Ta₆VRu (No. 139) / HSE06 / density of states within about 0.4 eV of the Fermi level 0.783 states/eV per atom
Na3HClF (C2/m) / HSEsol (remark: doubtful) / hole mass (harmonic mean over directions) 2.167 m_e
Rb₂KTaNb₂O₉ (No. 156) / N12 / bulk modulus 109 GPa
zinc-blende MgTe, phosphorus dopant on a magnesium site, substituted fraction x = 1/16 / PBEsol0 / calculated widest gap near the Fermi level 1.964 eV / calculated gap between filled and empty levels 1.964 eV / net spin moment of the cell 1 μB / largest spin moment on one atom 0.282 μB; vs experiment: undoped MgTe (F-43m): band gap 3.67 eV (2 K)
Ir₄Zn₅ (No. 139) / r2SCAN / lattice constant a 7.976 Å / lattice constant c 3.892 Å / density 14.70 g/cm³ / mean distance to the nearest neighbour 2.637 Å / shortest distance between two atoms 2.637 Å
RbNaO(100) surface (No. 129), 4.0 Å thick film / r2SCAN / ionization energy 1.92 eV
ordered Hf₃In₀.₅Al₀.₅ (No. 123), neutral aluminum-on-hafnium antisite (next to 4 Al and 8 Hf), relative to the pure elements, supercell of 32 atoms / PBEsol / formation energy -0.14 eV
Sc₅Si₂Te₂(001) surface (No. 64), 10.8 Å thick film / HSE06 (remark: doubtful: it includes the strain energy of another functional's geometry) / surface energy 1.14 J/m2
Ga2S2Te (I41md), P substituting for S, 1 in 12 / HSE12s (remark: doubtful) / calculated widest gap near the Fermi level 2.615 eV / net spin moment of the cell 0.000 μB / largest spin moment on one atom 0.002 μB
CuN3C3H4Cl (P-1), neutral C interstitial, 24-atom cell / LDA / net spin moment of the cell 2 μB
HfPdNiAl(112̄0) surface (No. 187), 4.1 Å thick film / PET-OMat-S (machine-learned potential) / surface energy 1.74 J/m2
LaRuSi₂ (No. 11), palladium dopant on a ruthenium site, substituted fraction x = 1/8 / r2SCAN / substitution energy 0.02 eV
HfW3C4 (C2/m), (010) surface, 7.8 Å film / HSEsol+SOC / work function 4.21 eV
La₃Rh₂In₃(101̄0) surface (No. 189), 19.8 Å thick film / HSE06 / calculated band gap 0.00 eV
Ag₂CuSbSe₄ (No. 121), lithium dopant on a silver site, substituted fraction x = 1/8 / r2SCAN / lattice constant a 5.745 Å / lattice constant c 12.40 Å / mean distance from the doped site to its 4 nearest neighbours 2.551 Å / change in volume per atom -0.749 %
CaZnSe₂ (No. 65) / PET-OMAD-S (machine-learned potential) / volume 29.5 Å³/atom
γ-PbGe₄O₉, neutral hydrogen interstitial, relative to the pure elements, supercell of 28 atoms / PBEsol / formation energy 1.27 eV
La2Pd4GaAs3 (C222), Ag substituting for Pd (site 3 of 3), 1 in 12 / HSE06 (remark: doubtful: it includes the strain energy of another functional's geometry) / substitution energy 1.61 eV
ordered Ge₀.₅Si₀.₅O₂(001) surface (No. 113), 11.2 Å thick film / r2SCAN / surface energy 2.76 J/m2
TiPdGe (P-62m) / r2SCAN / lattice constant a 6.593 Å / lattice constant c 3.717 Å; vs experiment: a = 6.603, c = 3.7 Å (293 K, diffraction)
Ba₂Ca₂Ag₄Te₃SF₄ (No. 107) / r2SCAN / hole mass (harmonic mean over directions) 0.559 m_e / energy of mixing from BaCaAg2Te2F2 and BaCaAg2S2F2 in the P4mm structure 20.97 meV/atom
FeSi (Pm-3m) / PBEsol+SOC / density of states within about 0.4 eV of the Fermi level 0.507 states/eV per atom
Pb₂SnSe₂Te (No. 164) / DD-RSH-CAM / calculated widest gap near the Fermi level 0.286 eV / calculated gap between filled and empty levels 0.286 eV
Zr₄Co₇Ge₆ (No. 229), neutral cobalt-on-zirconium antisite, relative to the pure elements, supercell of 34 atoms / GAM (remark: doubtful: it includes the strain energy of another functional's geometry) / formation energy 2.67 eV
LiLa2ReO6 (P21/c), neutral Re vacancy, 40-atom cell / r2SCAN+D3(BJ) / net spin moment of the cell 1 μB / largest spin moment on one atom 0.204 μB
SrRuO₃ (No. 140), indium dopant on a strontium site, substituted fraction x = 1/8 / r2SCAN / lattice constant a 5.506 Å / lattice constant c 7.929 Å / mean distance from the doped site to its 12 nearest neighbours 2.726 Å / change in volume per atom -0.890 %
WMoC (No. 164) / PBEsol / lowest optical phonon at the zone centre (negative if imaginary) 78.73 cm⁻¹
Co₄Pt₅Zn (No. 123) / PBEsol / net magnetic moment 0.92 μB/atom
Fe₄PtNi₃ (No. 123), palladium dopant on a nickel site (site 1 of 3), substituted fraction x = 1/12 / v2-sregTM / density of states within about 0.4 eV of the Fermi level 0.676 states/eV per atom / spin polarisation near the Fermi level -49.26 % / net spin moment of the cell 53.78 μB / largest spin moment on one atom 2.835 μB
TiCoNiCu (No. 99) / AM05 (remark: doubtful: it includes the strain energy of another functional's geometry) / formation energy -0.25 eV/atom
Sc₅NiAg₄, slab model of the (110) surface, about 9 Å thick, orientation given in the ordered crystal's axes, with copper in place of the outermost silver / r2SCAN / work function 3.33 eV
Ca₄PtAu, slab model of the (001) surface, about 11 Å thick, orientation given in the ordered crystal's axes, with europium in place of the outermost calcium / r2SCAN / net magnetic moment 0.63 μB/atom